K3HSe2O8 (C2/c): calculated and measured properties

Volume: calculated: r2SCAN+rVV10 14.89 Å³/atom; r2SCAN 15.42 Å³/atom | expt.: 15.53 Å³/atom (diffraction)